{"formula": "InOBr", "sg": "Pmmn", "xc": "HSE06@PBE", "theoretical band gap [eV]": 3.08}
{"formula": "rhombohedral ordered In₀.₅Ga₀.₅S₀.₅Se₀.₅", "sg": "R3m", "case": "atomically thin sheet, 2-layer stack", "xc": "PBE+D3(BJ)", "theoretical band gap [eV]": 1.18}
{"formula": "orthorhombic O₂Ti", "sg": "Pnma", "xc": "SCAN", "theoretical band gap [eV]": 3.52, "lab value": "O2Ti (TiO2(B)): band gap 3.0 eV (n-type)"}
{"formula": "trigonal AlAsIn₂P₂", "sg": "P3m1", "case": "(112̄0) surface, 4.2 Å thick", "xc": "r2SCAN+D3(BJ)", "theoretical band gap [eV]": 2.18}
{"formula": "ScBN2", "sg": "Pmn21", "xc": "GW (G0W0@PBE)", "theoretical band gap [eV]": 1.80}
{"formula": "monoclinic ordered WS₁.₅Se₀.₅", "sg": "Pm", "case": "atomically thin sheet, 1 layer thick", "xc": "HSE06@PBE", "theoretical band gap [eV]": 2.36}
{"formula": "rhombohedral AuCd", "sg": "R3̄m", "case": "(112̄0) surface, 10.5 Å thick", "xc": "optB88-vdW", "theoretical band gap [eV]": 0.00}
{"formula": "GeSiO4", "sg": "Cmmm", "xc": "HSE06", "theoretical band gap [eV]": 5.12}
{"formula": "tetragonal O₂PbSn", "sg": "P4mm", "case": "atomically thin sheet, 2-layer stack", "xc": "PBE0@PBE", "theoretical band gap [eV]": 2.75}
{"formula": "trigonal AlIn₅N₆", "sg": "P31m", "xc": "LAK", "theoretical band gap [eV]": 0.82}
{"formula": "monoclinic CoNa₂O₄Ru", "sg": "C2/m", "case": "(010) surface, 4.5 Å thick", "xc": "PBE", "theoretical band gap [eV]": 0.00}
{"formula": "monoclinic F₂HNa₃", "sg": "C2/m", "case": "(001) surface, 6.3 Å thick", "xc": "HSE06@PBE", "theoretical band gap [eV]": 4.94}
{"formula": "orthorhombic Ge₃Si₂Sn", "sg": "Pmn2₁", "case": "(100) surface, 6.1 Å film with H-terminated surfaces", "xc": "HSE06", "theoretical band gap [eV]": 2.15}
{"formula": "cubic S₄Y₂Zn", "sg": "Fd3̄m", "xc": "rev-vdW-DF2", "theoretical band gap [eV]": 0.62}
{"formula": "orthorhombic AuCoSi₂", "sg": "Pmn2₁", "case": "(100) surface, 7.0 Å thick", "xc": "r2SCAN", "theoretical band gap [eV]": 0.00}
{"formula": "Ta2NiSe5", "sg": "Cmcm", "xc": "rev-vdW-DF2", "theoretical band gap [eV]": 0.00}
{"formula": "hcp Al", "sg": "P6₃/mmc", "case": "(101̄0) surface, 9.9 Å thick", "xc": "PBEsol", "theoretical band gap [eV]": 0.00, "lab value": "bulk Al (Fm-3m): band gap 0 eV (a metal, no gap)"}
{"formula": "Li3PS4", "sg": "I-42m", "case": "(100) surface, 8.3 Å film", "xc": "PBE0@PBE", "theoretical band gap [eV]": 3.96}
{"formula": "delafossite LaCuO2", "sg": "R-3m", "case": "(11-20) surface, 3.8 Å film", "xc": "HSE06", "theoretical band gap [eV]": 3.63}
{"formula": "cubic CSc₃Sn", "sg": "Pm3̄m", "xc": "PBE", "theoretical band gap [eV]": 0.00}
{"formula": "rhombohedral ordered In₀.₄Ga₀.₄Al₀.₂Sb", "sg": "R3m", "xc": "PBEsol", "theoretical band gap [eV]": 0.00}
{"formula": "zinc-blende OZn", "xc": "r2SCAN", "theoretical band gap [eV]": 1.12, "lab value": "band gap 3.27 eV (zinc blende)"}
{"formula": "rhombohedral Sb₂Se₂Te", "sg": "R3m", "case": "atomically thin sheet, 3-layer stack", "xc": "HSE06@PBE", "theoretical band gap [eV]": 0.27}
{"formula": "α-Sr2VO4", "sg": "I4/mmm", "case": "(001) surface, 6.4 Å film", "xc": "PBE", "theoretical band gap [eV]": 0.00, "lab value": "Sr2VO4 (I4/mmm): band gap 0.2 eV (film, optical conductivity)"}
{"formula": "orthorhombic ordered Zr₀.₅Ti₀.₅Si₂", "sg": "F222", "case": "(110) surface, 4.3 Å thick", "xc": "WC", "theoretical band gap [eV]": 0.00}
{"formula": "monoclinic Al₂O₇Si₂", "sg": "C2/c", "case": "(001) surface, 4.4 Å thick", "xc": "PBE", "theoretical band gap [eV]": 3.80}
{"formula": "trigonal MgO₃Zn₂", "sg": "P3m1", "case": "(112̄0) surface, 4.9 Å thick", "xc": "HSEsol", "theoretical band gap [eV]": 3.44, "lab value": "MgO3Zn2 (alloy, P63mc): band gap 3.99 eV (film, optical transmission)"}
{"formula": "monoclinic ordered K₀.₅Na₂.₅SbO₄", "sg": "P2", "xc": "HSE06@PBE", "theoretical band gap [eV]": 3.97}
{"formula": "IrPtCo2Ni4Si8", "sg": "Cm", "xc": "rSCAN", "theoretical band gap [eV]": 0.00}
{"formula": "β-N₄Si₃", "case": "(0001) surface, 5.8 Å thick", "xc": "PBE", "theoretical band gap [eV]": 2.31, "lab value": "bulk N4Si3 (amorphous): band gap 5.0 eV (approximate value)"}
{"formula": "monoclinic ordered HfS₀.₅Se₁.₅", "sg": "Pm", "case": "atomically thin sheet, 1 layer thick", "xc": "LDA", "theoretical band gap [eV]": 0.55, "lab value": "bulk HfS0.5Se1.5 (alloy, P-3m1): band gap 1.35 eV (300 K, optical absorption edge)"}
{"formula": "C₂Ca-II", "sg": "C2/c", "case": "(010) surface, 4.1 Å thick", "xc": "PBE0@PBE", "theoretical band gap [eV]": 5.64}